formula	symmetry	case	functional	remark	result	experimental value
NaLuSiO$_{4}$	Pnma, orthorhombic	-	DFT-HSE06	-	volume 12.8 Å³ per atom	-
w-boron arsenide	-	H$_\text{i}$	the study of a defect in DD-RSH-CAM (in r²SCAN+rVV10's lattice)	-	defect's donor level by DD-RSH-CAM, below the conduction-band bottom 1.28 eV; defect's acceptor level by DD-RSH-CAM, above the valence-band top 0.71 eV; defect's deepest level by DD-RSH-CAM, from the nearer band edge 0.71 eV; formation energy of interstitial H⁺ at the valence-band top, from H2 gas, by DD-RSH-CAM 2.55 eV	-
Pd$_{2}$Cu	Immm, orthorhombic	-	DFT-r2SCAN	-	bulk modulus 176 GPa	-
TmTcN$_{2}$	Pnma, orthorhombic	-	DFT-r2SCAN	-	volume 11.3 Å³ per atom	-
La$_{3}$Fe$_{2}$Sb$_{6}$	Cmme, orthorhombic	-	DFT-r2SCAN	-	largest atomic moment 3.07 μB; magnetisation 0.00 T; size of the spin polarisation at Fermi level 0.00 %; lead of parallel spins over the best other order -18 meV per magnetic atom	-
fluorapatite (calcium fluoride phosphate)	-	-	DFT-HSE06	-	calculated least direct gap 7.53 eV	-
Ni$_{13}$Pd$_{3}$B	R$\bar{3}$m, rhombohedral	(02$\bar{2}$1) facet	DFT-r2SCAN	-	surface energy 2.17 J/m²	-
copper(II) nitrate	I4$_{1}$/a, tetragonal	-	r²SCAN+U+rVV10	-	energy of formation -0.41 eV per atom	Cu(NO3)2 (phase not stated): formation enthalpy -303 kJ/mol (298 K)
RbSiF$_{5}$	P$\bar{3}$m1, trigonal	-	r²SCAN+rVV10	-	calculated band gap 6.56 eV	-
CoNi$_{7}$Si$_{8}$	P$\bar{1}$, triclinic	(1$\bar{1}$1) facet, no spin	DFT-r2SCAN	-	surface energy 1.91 J/m²	-
GaTiF$_{7}$	P3$_{1}$21, trigonal	-	DFT-HSE06	-	calculated least direct gap 6.70 eV	-
Ca$_{6}$MgCu$_{22}$	Fm$\bar{3}$m, cubic	H$_\text{i}$	BEEF-vdW	in a cell of 29 atoms	binding energy of one added H atom 0.72 eV; volume that one added H atom takes up -5.2 Å³	-
TaReO$_{6}$	P1, triclinic	-	DFT-r2SCAN	-	net moment 0.00 μB per atom	-
Rb$_{2}$Ni$_{9}$In$_{7}$	P$\bar{3}$m1, trigonal	-	r²SCAN+rVV10	the magnetic order is undecided	net moment 0.14 μB per atom	-
MgMnGa$_{2}$	P4/mmm, tetragonal	(111) facet	DFT-r2SCAN	-	surface energy 0.96 J/m²	-
Ca$_{2}$Be(SeO$_{4}$)F$_{4}$	I$\bar{4}$m2, tetragonal	-	DFT-r2SCAN	-	net moment 0.00 μB per atom	-
manganese diboride	Pnma, orthorhombic	-	DFT-r2SCAN	-	energy of formation -0.16 eV per atom	MnB2 (P6/mmm): formation enthalpy -94.14 kJ/mol (298 K)
Ga$_{2}$SbS$_{2}$	P$\bar{3}$, trigonal	-	r²SCAN+D4	-	density 4.19 g/cm³; energy above competing phases 27 meV/atom	-
Sc$_{4}$Cr$_{5}$MoO$_{24}$	Cmm2, orthorhombic	-	r²SCAN+rVV10	-	energy of formation -2.43 eV per atom	-
RbTb$_{2}$AsTe$_{2}$	P$\bar{3}$m1, trigonal	-	r²SCAN+rVV10	-	shear modulus 28 GPa; Young's modulus 70 GPa	-
Zr$_{3}$ON	R$\bar{3}$, rhombohedral	-	DFT-r2SCAN	-	net moment 0.00 μB per atom	-
K2MoTeF12	P1	-	DFT-HSE06	-	calculated least direct gap 3.04 eV	-
BeGaB$_{3}$O$_{7}$	C222$_{1}$, orthorhombic	-	DFT-r2SCAN	-	hole self-trapping energy 0.45 eV; depth of the self-trapped hole's level 1.68 eV	-
InAl$_{2}$As$_{3}$	Cmc2$_{1}$, orthorhombic	-	a search for surface states (r²SCAN)	may differ on a face or cut of like energy	calculated part of the gap that surface states fill 0.05 eV; calculated reach of filled surface states into the gap 0.00 eV; calculated reach of empty surface states into the gap 0.05 eV	-
Pt$_{4}$SiAs$_{5}$Se$_{2}$	P2$_{1}$, monoclinic	-	DFT-r2SCAN	-	volume 18.3 Å³ per atom	-
SrGeOSe$_{2}$	P2$_{1}$2$_{1}$2$_{1}$, orthorhombic	-	DFT-HSE06	-	calculated band gap 3.39 eV	band gap 3.16 eV (UV-vis diffuse reflectance)
TlFe7Sc15GeS32	Cm	-	DFT-r2SCAN	-	largest atomic moment 3.35 μB; magnetisation 0.04 T; lead of parallel spins over the best other order -15 meV per magnetic atom	-
MnGaGe	P4/nmm, tetragonal	-	DFT-r2SCAN	-	net moment 0.00 μB per atom	saturation moment per atom 0.553 μB (Cu2Sb type)
MgZnTa$_{2}$Nb$_{2}$O$_{12}$	Cm, monoclinic	-	DFT-r2SCAN	-	net moment 0.00 μB per atom	-
Cd$_{7}$Te$_{6}$S	R3m, rhombohedral	(11$\bar{2}$6) facet	DFT-r2SCAN	-	surface energy 0.35 J/m²	-
CaScSe$_{2}$	R$\bar{3}$m, rhombohedral	-	DFT-PBEsol	-	energy of formation -1.84 eV per atom	-
Sr$_{2}$CoSb$_{2}$	I$\bar{4}$2d, tetragonal	(001) facet	r²SCAN+rVV10	may be polar	surface energy 0.75 J/m²	-